Simulation summary

MgBeSiO₄ (space group R3) by r²SCAN, Reuss's bound at 300 K -> r2SCAN-calculated K_Reuss at room temperature 145.4 GPa
LaPt (space group Cmcm), (112) surface by r2SCAN -> surface energy 1.0 J m-2
Nb₂ON₂F (space group I4/mmm) by r2SCAN -> width of the transparency window above the lowest plasmon 0.00 eV, bandwidth of hyperbolic dispersion 0.39 eV, CIELAB chroma C*ab 15, CIE L* 51, red–green coordinate a* -9, b* value -12
calcium neodymium scandium telluride (CaNd₃Sc₄Te₈) (space group P3̄m1) by r2SCAN (remark: 4f moments left out) -> net magnetization 0.0 Bohr magnetons per atom
silver bromide (AgBr) (space group P4/nmm) by r²SCAN+rVV10 -> average volume per atom 24 Å^3/atom; vs experimental value: AgBr (Fm-3m): volume 24.04 Å³/atom (diffraction)
chromium oxide (CrO₂) (space group I4/m) by r²SCAN+rVV10 -> ΔEf -2.1 eV/atom; vs experimental value: CrO2 (P42/mnm): formation enthalpy -599 kJ/mol (298 K, thermochemical tables)
indium molybdenum sulfide (In₂MoS₂) (space group R3̄m) by vdW-DF-cx -> mass per unit volume 6.21 g/cc, energy relative to competing phases 33 meV atom⁻¹, total DOS at the Fermi energy 0.32 per eV per atom
PtGe₂O₆ (space group P4₂/mnm) by HSE06 -> theoretical minimum vertical gap between the valence and conduction bands 3.37 eV
cesium indium antimonide (Cs₃InSb₂) (space group Immm), temperature: 300 by Boltzmann equation in the hybrid HSE06 -> direction-averaged lattice thermal conductivity κ_lat at room temperature from the HSE06 phonon BTE 0.24 W/mK, lowest directional lattice thermal conductivity at room temperature from the Boltzmann transport equation with HSE06 0.22 W/mK, ratio of maximum to minimum directional lattice thermal conductivity at room temperature from the Boltzmann transport equation with HSE06 1.21, phonon ⟨Γ/ω⟩ at room temperature (HSE06, BTE) 6.98 %, wave-like tunneling fraction of κL at room temperature from the Boltzmann transport equation with HSE06 27.44 %
zirconium titanium oxide (Zr₃TiO₈) (space group I4̄2m) by r2SCAN -> ion-clamped dielectric constant 5.25, lowest zone-center optical phonon frequency 103 cm⁻¹, highest zone-centre vibrational frequency including the LO shift 799 cm⁻¹, mean infrared-active phonon frequency 129 cm⁻¹
Cu2SnSe2Br2 (space group R-3m) by r2SCAN -> ΔEf -0.4 eV/atom
manganese indium aluminum sulfide (MnInAlS₄) (space group I4̄) by HSE06 -> theoretical bandgap 3.3 eV